Calculated properties

* Sc2PbHfO6 (Pmn21): DFT (PBE) formation energy -2.99 eV per atom
* ordered Ge0.25Si0.75O2 (C2), -3% [001] uniaxial strain: DFT (PBEsol) volume per atom 14.3 Å³ per atom
* beryllium bromide (BeBr2) (P3121): r2SCAN meta-GGA lowest ω_opt(Γ) (< 0 if imaginary) 34.95 cm^-1
* YSc2N3 (Cmcm): r2SCAN meta-GGA (remark: doubtful) static dielectric constant ε_0 86.9
* V (Im-3m): MACE-MPA-0 (machine-learned potential) bulk modulus 185 GPa; vs experimental value: bulk modulus = 161.9 GPa (298 K)
* TiNbCo4 (F-43m), under biaxial strain of +3.6% in the (111) plane: DFT (PBEsol) (remark: doubtful) E(ε) − E(0) 38.98 meV/atom
* rubidium copper trifluoride (RbCuF3) (Pm-3m): DFT (PBEsol) volume per atom 13.4 Å³ per atom
* GaAlO3 (R-3c): PBE+D3(BJ) (remark: without LO-TO splitting) maximum zone-center phonon frequency (no LO-TO splitting) 712 cm^-1
* zinc-blende ZnS: DFT-LDA (remark: doubtful: it includes the strain energy of another functional's geometry) formation energy -0.89 eV per atom; vs experimental value: formation enthalpy = -206.1 kJ/mol
* B6N5As (Amm2): r2SCAN+D3(BJ) (remark: doubtful) average DOS within approximately ±0.4 eV of the Fermi level 0.082 states/eV per atom
* GeSnS4, sheet: DFT (PBEsol) electron affinity (EA) 5.54 eV
* Ca2NiWO6 (Fm-3m): DFT (PBEsol) net spin moment 0.20 μB per atom
* Al4GeSiS10 (Pmn21), under biaxial strain of -0.8% in the (001) plane: PET-OMat-S (machine-learned potential) volume per atom 21.7 Å³ per atom
* Mo4SeTe7 (P3m1): rev-vdW-DF2 volume per atom 24.7 Å³ per atom
* ordered Hf0.75Zr0.25S2 (P-4m2): DFT (PBE) volume per atom 20.5 Å³ per atom
* L10 FeNi (P4/mmm), under biaxial strain of -1% in the (001) plane: AM05 computed energy band gap 0.00 eV
* ordered Si0.5Ge0.5 (P3m1): HSE06 hybrid DFT computed lowest direct band-gap energy E_dir 1.036 eV
* corundum-type Mg4Ta2O9 (P-3c1): DFT (PBEsol) static dielectric constant ε_0 12.2; vs experimental value: static permittivity = 11.5 (powder, microwave dielectric measurement)
* Sr2TiSnO6 (P4/m), with the lattice vectors of Sr2HfSnO6: DFT (PBE) nearest-neighbor distance averaged over all atoms 2.172 angstrom, average Ti-site bond length (6 nearest neighbors) 2.029 angstrom
* Ga4TeSeS2 (P3m1), under biaxial strain of -1.2% in the (0001) plane: PBE+D3(BJ) volume per atom 23.9 Å³ per atom
* FeCrGe (P63/mmc): vdW-DF-cx computed energy band gap 0.00 eV
* smithsonite (ZnCO3) (R-3c), at 15 GPa: DFT (PBEsol) (remark: without LO-TO splitting) maximum zone-center phonon frequency (no LO-TO splitting) 1470 cm^-1; vs experimental value: ZnCO3 (R-3c) at ambient pressure: highest zone-centre phonon = 1408 cm⁻¹ (powder, Raman)
* ScAlN2 (P4/mmm): r2SCAN meta-GGA formation energy -1.62 eV per atom
* Mn2AsPO6, two-dimensional structure: r2SCAN+rVV10 (remark: not the ground state) computed energy band gap 1.90 eV
* KAuO2 (Cmcm): DFT (PBEsol) static dielectric constant ε_0 6.3
* cubic cadmium selenide (F-43m), (001)-plane biaxial strain: +2%, cell clamped out of plane: DFT (PBEsol) hole effective mass (harmonic mean over directions) 0.102 mₑ, E(ε) − E(0) 7.111 meV/atom, average in-plane stress (tensile positive) 2.034 GPa; vs experimental value: unstrained CdSe (P63mc): hole mass = 0.6 m_e
* InAlO3 (P63/mmc), under biaxial strain of -0.75% in the (0001) plane: HSE06@PBE computed energy band gap 4.09 eV
* mercuric chloride (HgCl2) (R-3m): GW (G0W0@PBEsol) computed lowest direct band-gap energy E_dir 3.468 eV; vs experimental value: HgCl2 (Pnma): band gap = 4.4 eV
* LaH2F (P6/mmm), -2% [11-20] uniaxial strain: MS2 E(ε) − E(0) 2.478 meV/atom, applied uniaxial stress (σ > 0 for tension) -2.105 GPa
* CoPtPdMn (Pmmm): DFT (PBE) volume per atom 13.9 Å³ per atom
* In3Ga2AlP6 (C222): PET-OMAD-S (machine-learned potential) volume per atom 22.7 Å³ per atom
* Li4PH (I41/a): PBE+D3 hole effective mass (harmonic mean over directions) 1.177 mₑ, G_Hill 15.55 GPa, Hill Young's modulus E_H 40.47 GPa, elastic stiffness coefficient c11 47.25 GPa, elastic stiffness coefficient c12 26.82 GPa